## KNaEuNbO5 (space group P4/nmm)
DFT-HSE06 results
maximum atom-resolved spin moment: 6.003 μB

## NiTi2O5 (space group Cmcm)
EV93 results
maximum atom-resolved spin moment: 1.590 μB

## (010)-oriented Cs2K2OsO4 surface (space group C2/m), 9.6 Å film
DFT-PBEsol results
maximum atom-resolved spin moment: 1.016 μB

## gadolinium disulfide (space group P21/c)
MVS results
maximum atom-resolved spin moment: 6.755 μB

## (110)-oriented fluorite neptunium dioxide surface, 9.4 Å film
HISS results
maximum atom-resolved spin moment: 2.668 μB

## (0001)-oriented MnCo3 surface (space group R-3m), 15.8 Å film
DFT-PBEsol results
remark: doubtful: the cells may be in different spin or electronic states, so their differences needn't come from the stated change
maximum atom-resolved spin moment: 2.461 μB

## 2H ε-gallium selenide, B substituting for Se (site 1 of 2), 1 in 16
r²SCAN+D3(BJ) results
maximum atom-resolved spin moment: 0.066 μB

## AgSnMnTe3, slab cut parallel to the (001) plane, about 9 Å thick (on the ordered crystal's own axes), with Se for the outermost Te
DFT-r2SCAN results
maximum atom-resolved spin moment: 4.236 μB

## Mg2Ni3O8 (space group C2/m), S substituting for O (next to 1 Mg and 2 Ni), 1 in 16
DFT-r2SCAN results
maximum atom-resolved spin moment: 0.764 μB

## MnTe2S6 (space group C2/m)
DFT (LDA) results
remark: doubtful: the moment doesn't fit the electron count, so bands are partly filled on this k-mesh
maximum atom-resolved spin moment: 2.602 μB

## Cs2InCrI3Cl3 (space group Fmm2)
HISS results
maximum atom-resolved spin moment: 3.028 μB

## CrGaS3 (space group Cmc21)
vdW-DF2 results
maximum atom-resolved spin moment: 2.898 μB

## SrCrF4 (space group I4/mcm)
DFT-r2SCAN results
maximum atom-resolved spin moment: 3.246 μB

## Ba2FeBiO6 (space group Fm-3m), (110) surface, 11.7 Å film
DFT-PBEsol results
remark: not the ground state
maximum atom-resolved spin moment: 2.343 μB
D(E) averaged from about 0.2 eV below to about 0.2 eV above EF: 0.060 states/eV per atom
spin polarization P close to the Fermi level: 69.91 %

## V2Pt3S3Se7, two-dimensional crystal
DFT-PBEsol results
remark: doubtful: it relaxed to a cell whose proportions differ from the given one's by over 8%
maximum atom-resolved spin moment: 0.980 μB

## NiTa2O6 (space group P42/mnm)
mBEEF results
maximum atom-resolved spin moment: 1.680 μB
experiment: ordered moment = 1.6 μB (for Ni, 1.5 K, neutron powder diffraction)